| formula | symmetry | method | result | measured |
|---|---|---|---|---|
| Zr6Co2Ru | Immm | r2SCAN | unscreened free-electron (Drude) plasma energy 2.22 eV; lowest bare plasma energy over all polarisations 2.16 eV; lowest volume plasmon energy E$_{p}$ 17.10 eV; total solar absorptance of an opaque surface 40 %; luminous transmittance of a 10 nm thick film 15 %; bandwidth of hyperbolic dispersion 0.00 eV | - |
| orthorhombic Y$_{5}$As$_{4}$Te | Immm, #71 | r²SCAN+rVV10 | K$_{0}$ 81 GPa | - |
| monoclinic Sr$_{3}$CoRhO$_{6}$ | C2/c, #15 | r²SCAN+U shifted to the HSE06 gap | long-wavelength refractive index 2.22; high-frequency dielectric constant 4.92; real refractive index (589 nm) 2.15; long-wavelength birefringence 0.240; birefringence at 589 nm 1.234; absorption threshold for vertical transitions at α = 1 μm⁻¹ 1.84 eV | - |
| rhombohedral TlIn$_{2}$GaF$_{6}$ | R$\bar{3}$, #148 | r2SCAN | principal component of the electric field gradient at the thallium site -10.9 ×10²¹ V/m²; η$_{Q}$(Tl) 0.00; principal component of the electric field gradient at the indium site -10.1 ×10²¹ V/m²; η$_{Q}$(In) 0.00; In quadrupolar coupling magnitude 189 MHz; In NQR frequency ν$_{NQR}$ (highest line) 31.5 MHz | - |
| tetragonal KTl(SH)$_{2}$ | I4/m, #87 | r2SCAN | mean net atomic charge of K from Bader analysis 0.84 e; mean net atomic charge of Tl from Bader analysis 0.58 e; mean net atomic charge of H from Bader analysis -0.05 e; mean net atomic charge of S from Bader analysis -0.66 e | - |
| monoclinic Rb$_{8}$O$_{3}$Cl$_{2}$ | C2/m, #12 | r²SCAN+rVV10 shifted to the HSE06 gap | calculated absorption onset energy minus bandgap 0.30 eV; absorption threshold for vertical transitions at α = 10 μm⁻¹ 3.38 eV; direct absorption coefficient at 589 nm 0.13 per μm; ideal PCE at 0.5 μm absorber thickness (direct transitions only) 15.9 % | - |
| rhombohedral La$_{4}$ON$_{2}$ | R$\bar{3}$m, #166 | r²SCAN+rVV10 | CIELAB lightness L* 58; CIE 1976 a* coordinate 18; b* 16; C* (CIELAB color) 24 | - |
| monoclinic CaPt$_{3}$Ga$_{6}$ | P2$_{1}$/m, #11 | r2SCAN | resistivity–mean free path product along the worst axis 39.1 ×10⁻¹⁶ Ω m² | - |
| tetragonal SrTeO$_{4}$ | I4$_{1}$/a, #88 | r2SCAN | V/N 14.9 Å³/atom | SrTeO4 (Pbcn): volume 15.40 Å³/atom (295 K, diffraction) |
| orthorhombic Rb$_{2}$AlH$_{2}$F$_{3}$ | Cmmm, #65 | r2SCAN | minimum Al–H interatomic distance 1.70 Å; minimum Al–F interatomic distance 1.82 Å; minimum Rb–F interatomic distance 2.88 Å | - |
| orthorhombic TaNiPd | Cmcm, #63 | r2SCAN | principal component of the electric field gradient at the tantalum site 7.10 ×10²¹ V/m²; η$_{Q}$(Ta) 0.31; Ta quadrupolar coupling magnitude 544 MHz; Ta NQR frequency ν$_{NQR}$ (highest line) 115 MHz; principal component of the electric field gradient at the nickel site -1.93 ×10²¹ V/m²; η$_{Q}$(Ni) 0.28 | - |
| Sc2Ru2Al | Immm | r2SCAN | elastic constant C$_{11}$ 170 GPa; elastic constant C$_{12}$ 143 GPa; elastic constant C$_{13}$ 91.6 GPa; elastic constant C$_{22}$ 250 GPa; elastic constant C$_{23}$ 80.5 GPa; elastic constant C$_{33}$ 176 GPa | - |